First-principles data

Crystal, Symmetry, System, Theory, Remark, Result, measured
ZnMg2O3, No. 139, under uniaxial strain of +2.4% in the [110] direction, evGW0@PBEsol, -, calculated direct band gap 5.541 eV, -
Li2BaSe2, No. 139, -, DFT (PBEsol), -, volume 22 Å3/atom, -
PbRbSbBr2Cl4, No. 5, -, DFT (r2SCAN), -, electron band mass 0.78 mₑ, -
V4Co4SiGe3, P-43m, at 8 GPa, SevenNet-0 (machine-learned potential), -, volume 13 Å3/atom, -
Al2CaAs2, No. 166, -, DFT (PBEsol), -, E_form -0.7 eV atom⁻¹, -
TiPt2Se3Te3, P3m1, -, rVV10, -, density of states within about 0.2 eV of the Fermi energy 0.351 states/eV per atom; isotropic shear modulus μ (Hill approximation) 26.07 GPa; Young's modulus E in the Hill approximation 66.05 GPa; stiffness matrix element C11 121.5 GPa; stiffness matrix element C12 38.78 GPa; stiffness matrix element C13 28.76 GPa, -
AlNi4Y, No. 65, -, DFT (r2SCAN), -, E_form -0.5 eV atom⁻¹, -
InAl2GaPAs3, No. 6, -, DFT-LDA, -, formation energy referenced to the Pmm2 phases of GaAl3PAs3 and GaIn3PAs3 4.807 meV/atom, -
AlWO4, No. 12, biaxially strained by +0.5% in the (010) plane, DFT (PBEsol), -, volume 10 Å3/atom, unstrained AlWO4 (C2/m): volume 9.78 Å³/atom (diffraction)
ThSi2-type YSi2, I41/amd, +3% biaxial strain in the (110) plane, DFT (r2SCAN), -, volume 20 Å3/atom, unstrained YSi2 (P6/mmm): volume 17.53 Å³/atom (diffraction)
moganite (SiO2), C2/c, -, DFT (r2SCAN), without LO-TO splitting, maximum zone-center phonon frequency (no LO-TO splitting) 1200 cm^-1, SiO2 (P42/mnm): highest zone-centre phonon 966.2 cm⁻¹ (Raman)
Bi2Mn2Ba, No. 139, at 2 GPa, optB88-vdW, -, maximum local spin moment 3.640 Bohr magnetons, "Bi2Mn2Ba (ThCr2Si2-type, I4/mmm) at ambient pressure: ordered moment 3.83 μB (single crystal, for Mn, 4 K, single-crystal neutron diffraction)"